Computed values

Compound & Symmetry & System & Method & Mean atomic volume [Å3/atom] & experiment \\
\hline
Rb2 Te5 & No. 12 & - & MS1 & 40.7 & - \\
MgGeO3 & R3 & -1.2% biaxial strain in the (0001) plane & hybrid DFT (HSE06) & 9.3 & unstrained MgGeO3 (C2/c): volume 10.88 Å³/atom (293 K, diffraction) \\